{"compound": "rhombohedral Sr2HgGa2O6", "space_group": "#166", "method": "DFT (PBEsol)", "volume per atom [Å³ per atom]": 16.3}
{"compound": "rhombohedral SnGeSi3", "space_group": "#160", "system": "+2% biaxial (0001) strain at constant perpendicular cell length", "method": "DFT (PBE)", "density of electronic states g(E) within roughly 0.2 eV on either side of the Fermi level [states/eV per atom]": 0.032, "E(ε) − E(0) [meV per atom]": 9.422, "average in-plane normal stress (+ tensile, − compressive) [GPa]": 3.000}
{"compound": "orthorhombic Al3TaO7", "space_group": "#65", "method": "HSE06@PBE", "calculated minimum direct energy gap [eV]": 3.164}
{"compound": "CdSnO3", "space_group": "C2/m", "method": "DFT (r2SCAN)", "shortest Sn–neighbor distance in the first coordination shell [Å]": 1.986, "longest Sn bond length in the first coordination shell [Å]": 2.248}
{"compound": "In2SeS", "system": "2D slab", "method": "hybrid DFT (HSE06)", "remark": "doubtful", "electron affinity χ [eV]": 4.09}
{"compound": "trigonal Ga3Al3As5Sb", "space_group": "#156", "system": "(0001) biaxial strain, ε = -1%", "method": "DFT (r2SCAN)", "lowest zone-center optical phonon frequency (negative if imaginary) [1/cm]": 38.95}
{"compound": "rhombohedral PtNiSTe", "space_group": "#160", "method": "rev-vdW-DF2", "a [Å]": 3.806, "lattice parameter c [Å]": 18.79, "volumetric mass density [g/cc]": 8.739, "average nearest-neighbour interatomic distance [Å]": 2.393}
{"compound": "monoclinic SnSi2Ge3", "space_group": "#9", "method": "DFT (r2SCAN)", "hole eff. mass (directional harmonic avg.) [m0]": 0.128, "relative energy vs. Imm2 ordering [meV per atom]": -2.980}
{"compound": "ZnHgBr4", "system": "2D slab", "method": "DFT (PBE)", "lowest zone-center optical phonon frequency (negative if imaginary) [1/cm]": -122.7}
{"compound": "AgP2BiTe6", "system": "2D slab", "method": "revPBE+D3(BJ)", "remark": "doubtful", "electron affinity χ [eV]": 3.72}
{"compound": "rhombohedral SrMgOS", "space_group": "#160", "method": "MACE-MPA-0 (machine-learned potential)", "volume per atom [Å³ per atom]": 17.7}
{"compound": "orthorhombic Pb2LaNbO6", "space_group": "#25", "method": "DFT (PBE)", "hole eff. mass (directional harmonic avg.) [m0]": 0.968}
{"compound": "rhombohedral GeSi3", "space_group": "#160", "system": "under 1 GPa", "method": "DFT (LDA)", "remark": "without LO-TO splitting", "top zone-centre optical mode [1/cm]": 508, "lab value": "Si0.75Ge0.25 (diamond-type random alloy, Fd-3m): highest zone-centre phonon 502 cm⁻¹ (film, 300 K, Raman scattering)"}
{"compound": "rhombohedral CuGaHfTiO6", "space_group": "#146", "method": "SevenNet-l3i5 (machine-learned potential)", "remark": "without LO-TO splitting", "top zone-centre optical mode [1/cm]": 642}
{"compound": "GeSi11", "space_group": "Pmm2", "method": "hybrid DFT (HSE06)", "calculated minimum direct energy gap [eV]": 1.288}
{"compound": "rhombohedral Cs2Ba3Sr3", "space_group": "#160", "system": "+2% [0001] uniaxial strain, lateral dimensions fixed", "method": "DFT (PBE)", "calculated electronic band gap [eV]": 0.00}